First-principles data

r2SCANh predicts that rhombohedral Li₂HfTiRhIrGeSi (R3m, rhombohedral) has a calculated band gap of 2.11 eV. r2SCAN+rVV10 predicts that orthorhombic Na₃SnBi₂ (Pmma, orthorhombic) has a calculated band gap of 0.00 eV. HSE06+D3 predicts that orthorhombic (SF₃)(BF₄) (Cmc2₁, orthorhombic) has a calculated band gap of 7.79 eV. r2SCAN+D4 predicts that CdI2-type IrTe₂ has a calculated band gap of 0.00 eV. Measurements on IrTe2 (C2/m) find a band gap of 0 eV (a metal, no gap).